DFT results

compound  symmetry  system  experiment  method  remark  result
Pb2Sc2O5  No. 123  -  -  mBEEF  -  hole mass (harmonic mean over directions) 0.716 m_e
Zn5SnS5Se  Pm  -  -  GGA-PBEsol  -  volume 21.3 Å³/atom
C6H16Cu2N2O12  P-1  at 1 GPa  -  r²SCAN+rVV10  -  calculated smallest direct gap 0.487 eV
C40H42  P-1  at 1 GPa  C40H42 (P-1): a = 6.584, b = 9.219, c = 13.54 Å (single crystal, 100 K, single-crystal X-ray diffraction, on the paper's own axes)  rVV10  -  lattice constant a 6.056 Å; lattice constant b 9.213 Å; lattice constant c 13.45 Å; density 1.279 g/cm³; mean distance to the nearest neighbour 1.134 Å; shortest distance from C to its first shell of neighbours 1.086 Å
Sn2ZrS4Te2  P-3m1  at 8 GPa  -  DFT-LDA  -  density of states within about 0.2 eV of the Fermi level 0.396 states/eV per atom
Cr4GaTe4Se4  F-43m  -  -  MS1  doubtful: the run may have ended in a false, metastable or unconverged electronic or spin state  formation energy -0.23 eV/atom
Co2RhNi2Al5  No. 38  +0.5% (010) biaxial strain  -  PET-OMat-S (machine-learned potential)  -  energy relative to the unstrained cell 0.636 meV/atom; mean in-plane stress, positive in tension 1.651 GPa
C2H6Hg  No. 14  shear strain of +3.38% between the [001] and [010] directions  -  r²SCAN+D3(BJ)-ATM  -  energy relative to the unstrained cell 0.268 meV/atom; shear stress 0.206 GPa
CaCd2P2  No. 164  +1% (0001) biaxial strain  unstrained CaCd2P2 (CaAl2Si2 type, P-3m1): a = 4.277, c = 7.031 Å (X-ray diffraction), density = 4.87 g/cm³ (X-ray density, X-ray diffraction)  GGA-PBEsol  -  lattice constant a 4.295 Å; lattice constant c 6.882 Å; density 4.938 g/cm³; mean distance to the nearest neighbour 2.689 Å; shortest distance from Cd to its first shell of neighbours 2.618 Å; longest distance from Cd to its first shell of neighbours 3.135 Å
C12H12P2S2  No. 2  external pressure of 3 GPa  -  HSE06+D3  -  density 1.754 g/cm³; mean distance to the nearest neighbour 1.220 Å; mean distance from the P site to its 2 nearest neighbours 1.721 Å
HfZrCo2Pt2Zn2  No. 115  -  -  GGA-PBEsol  -  density 12.75 g/cm³; mean distance to the nearest neighbour 2.675 Å; lattice constant a 4.370 Å; lattice constant c 6.195 Å; mean distance from the Pt site to its 8 nearest neighbours 2.678 Å
Ta4VWMn2  No. 123  +1% (001) biaxial strain  -  r²SCAN  -  volume 15.5 Å³/atom
TiAg  No. 74  -  -  r²SCAN  -  magnetic moment 0.58 μB/atom
Cs2SiH6  No. 225  -  -  GAM  -  bulk modulus 16 GPa
Sr2CoGa2O6  No. 12  -  -  PBEsol+DMFT  -  largest lasting moment of a d shell in the paramagnet 2.868 μB; largest instantaneous moment of a d shell 2.894 μB
Y4FeRuCo2  Pm  -0.75% biaxial strain in the (010) plane  -  MACE-MPA-0 (machine-learned potential)  -  energy relative to the unstrained cell 0.814 meV/atom; mean in-plane stress, positive in tension -0.822 GPa
YI3  -  sheet, on the lattice of NpI3  -  PBEsol+SOC  -  electron affinity 3.80 eV
CrSiSe3  No. 148  -  -  rev-vdW-DF2  -  magnetic moment 0.60 μB/atom
Mn3Pd2Ni  No. 74  -  -  r²SCAN  -  calculated band gap 0.00 eV
Fe2TlO3  Cmcm  -  -  GGA-PBEsol  -  volume 18.0 Å³/atom
pyrite-type palladium diselenide  -  external pressure of 4 GPa  -  rMS-RPBEl  -  density of states within about 0.4 eV of the Fermi level 0.544 states/eV per atom
NbRh2  No. 227  -  -  r²SCAN  -  volume 15.4 Å³/atom
CO2  P42/mnm  at 1 GPa  -  HSE06+D3  doubtful: two programs disagree under rVV10  lattice constant a 4.186 Å; change in volume -9.242 %
CdSnAs2 (cadmium tin diarsenide)  No. 8  cell parameters taken from HgSnAs2  -  r²SCAN  -  mean distance to the nearest neighbour 2.612 Å; mean distance from the Cd site to its 4 nearest neighbours 2.634 Å
LiBSe2  No. 122  under uniaxial strain of -0.5% in the [001] direction  -  DFT-LDA  -  onset of strong absorption (10 per μm) 3.711 eV; reflectance at 589 nm 23.23 %; refractive index at 589 nm 2.861; extinction coefficient at 589 nm 0.000; refractive index at 193 nm 2.274; extinction coefficient at 193 nm 2.319
Pd3SeS5  No. 146  +2% (0001) biaxial strain  -  rev-vdW-DF2  -  volume 17.9 Å³/atom
Mg2TeSe5  C2/c  -  -  r²SCAN  -  calculated band gap 0.00 eV
Sr4PBiS  No. 107  external pressure of 1 GPa  -  HSE  -  change in volume -2.665 %
FeCdGe2As4  No. 82  -  -  DFT-LDA  -  magnetic moment 0.44 μB/atom
Sn3SSe5  Cm  on the lattice of Pt3SSe5  -  rev-vdW-DF2  -  density of states within about 0.2 eV of the Fermi level 0.280 states/eV per atom
Ti2RuNi2Al5  No. 123  -  -  N12  doubtful: it includes the strain energy of another functional's geometry  formation energy -0.58 eV/atom
VGe2 (vanadium digermanide)  No. 180  -  -  WC  -  calculated band gap 0.00 eV